DFT results

[r2SCAN] magnesium carbodiimide [P63/mmc, hexagonal], at 3 GPa: ΔV/V0 = -2.824 %
[r2SCAN] rubidium cesium palladium carbide (RbCsPdC2) [P3m1, trigonal]: calculated min. direct gap = 1.794 eV
[r2SCAN] La6BiPSe4 [C2/m, monoclinic]: E_f = -2.03 eV/atom
[PBEsol] La2Ir2GeSi [P4mm, tetragonal]: VRH shear modulus G = 45.76 GPa, Young's modulus E in the Hill approximation = 114.7 GPa, elastic stiffness coefficient c11 = 193.8 GPa, elastic stiffness coefficient c12 = 83.25 GPa, elastic stiffness coefficient c13 = 44.79 GPa, elastic stiffness coefficient c33 = 70.75 GPa
[optB88-vdW] Ca2Cd3Se4Te [Cm]: electron effective mass = 0.30 mₑ
[r2SCAN] magnesium mercury zinc selenide (MgHgZnSe3) [P3m1, trigonal], -2% biaxial strain in the (11-20) plane: atomic volume = 25.6 Å³/atom
[PET-MAD-S 1.6 (machine-learned potential)] Ga2AlPBi2 [I-4m2]: B0 = 51 GPa
[LDA] cesium cadmium oxide (Cs2CdO2) [I4/mmm, tetragonal]: atomic volume = 25.4 Å³/atom
[r2SCAN] Mg2Cd3S3Se2 [R3m, rhombohedral]: softest optical mode frequency at q = 0 (negative if unstable) = 26.94 1/cm, mean clamped-ion dielectric constant = 5.080, static refractive index n(0) averaged over directions = 2.254
[PET-OMat-S (machine-learned potential)] CaNiGeSi2 [I4mm, tetragonal]: atomic volume = 17.0 Å³/atom
[r2SCAN] Pd-Ni-In compound PdNiIn3 [P3m1, trigonal]: E_f = -0.37 eV/atom
[HSE06] Fr2WOCl5 [I4mm, tetragonal], +3% biaxial strain in the (001) plane (remark: doubtful: the average over energy may be far from the value at the Fermi level itself, and can even change the other way): density of states N(E) averaged over approximately EF ± 0.2 eV = 0.548 states/eV per atom
[PBEsol] V-Ru-Pt-Au compound VRuPtAu [Pmmm, orthorhombic], -3% biaxial strain in the (100) plane: atomic volume = 14.0 Å³/atom
[PBEsol] calcium magnesium telluride (CaMg2Te3) [Immm, orthorhombic]: B0 = 46 GPa
[r2SCAN] scandium titanium gallium oxide (Sc2TiGaO) [P4/mmm, tetragonal]: density of states N(E) averaged over approximately EF ± 0.2 eV = 0.646 states/eV per atom, spin polarisation in the vicinity of the Fermi level = 6.41 %, maximum site-projected spin moment = 0.609 μ_B
[r2SCAN+SOC] V-Cu compound VCu3 [Pm-3m, cubic], on the lattice of VIr3: calculated band gap Eg = 0.00 eV
[PBEsol+DMFT] Nb-Sn-Pb compound Nb10SnPb [C2/m, monoclinic]: maximum long-time d-shell magnetic moment in the paramagnetic phase = 0.135 μ_B, highest instantaneous on-site magnetic moment of the d electrons = 1.752 μ_B, quasiparticle mass enhancement = 1.115
[PBEsol] RbKAg2Te2 [P-3m1]: B0 = 27 GPa
[WC] chalcopyrite silver indium ditelluride: atomic volume = 33.7 Å³/atom [experimental value: volume 33.02 Å³/atom (diffraction)]
[PET-OMat-S (machine-learned potential)] copper mercury aluminum selenide (CuHg2AlSe4) [I-42m, tetragonal]: E_f = -0.40 eV/atom
[B3PW91] CdZn3S3Se [R3m, rhombohedral], +3% shear strain between [0001] and [11-20]: calculated band gap Eg = 2.64 eV
[PBEsol] CdBe5S4Te2 [P3m1, trigonal]: B0 = 72 GPa
[r2SCAN] SrMgTi2N4 [P4mm]: atomic volume = 13.5 Å³/atom
[SCAN] barium platinum selenide (BaPtSe) [P63/mmc, hexagonal] (remark: doubtful: it includes the strain energy of another functional's geometry): E_f = -1.31 eV/atom